Crystal; Symmetry; Case; Theory; Remark; Calculated band gap [eV]; experimental value
Ga₂AlP₂As; P3m1, no. 156; -; HSE06@PBE; -; 1.88; -
Ge2SSe; Pmc21; sheet, 1 layer; vdW-DF; -; 1.48; bulk Ge2SSe (alloy, Pnma): band gap = 1.38 eV (polarised absorption and photoreflectance)
strontium dihydride; Fm3̄m, no. 225; (111) slab, 6.8 Å film; HSE06@PBE; -; 3.13; -
chalcopyrite MgSiN2; I-42d; (110) surface, 8.1 Å film; HSE06@PBE; -; 3.84; bulk MgSiN2 (Pna21): band gap = 5.6 eV (X-ray emission and absorption)
Na₃AlP₂; Ibam, no. 72; -; PBE+D3(BJ); -; 1.46; -
Ga₄TeSeS₂; Cm, no. 8; free-standing 2D crystal, 1 layer; LDA; -; 1.28; -
MoOSe; P213; (001) surface, 5.6 Å film; PBEsol; doubtful: the cells may differ in a second way, such as a distortion that only some of them made, so their differences needn't come from the stated change; 0.00; -
InGaAl₂P₄; Pm, no. 6; -; r2SCAN; -; 1.84; -
SbBr3; C2/m; -; SCAN; -; 2.38; -
AlInN2; Cm; -; GW (G0W0@PBE); -; 2.39; Al0.5In0.5N (alloy, wurtzite, P63mc): optical gap = 2.56 eV (film, sputtered on sapphire, degenerate n-type 10^20-10^21 cm-3, Burstein-Moss shifted)
rock-salt titanium mononitride; Fm3̄m, no. 225; (001) slab, 8.4 Å film; PW91; -; 0.00; bulk TiN (rock-salt (B1), Fm-3m): band gap = 0 eV (a metal, no gap)
Bi₃SbSe₂STe₃; Cm, no. 8; -; PBE+D3(BJ); -; 0.34; -
SiGe; C2/c; (001) surface, 5.6 Å film, hydrogen-capped; HSE06@PBE; -; 2.81; Si0.5Ge0.5 (alloy, amorphous): optical gap = 1.43 eV (film, hydrogenated a-Si,Ge:H, about 50 at.% Ge, magnetron sputtered, Tauc plot)
HfZrV₂S₈; -; free-standing 2D crystal; PBE; -; 0.00; -
BaSnGe₂; Cmcm, no. 63; (001) slab, 5.2 Å film; revPBE+D3(BJ); -; 0.00; -
Li₂ZrMoO₆; R3̄, no. 148; -; vdW-DF2; -; 2.07; -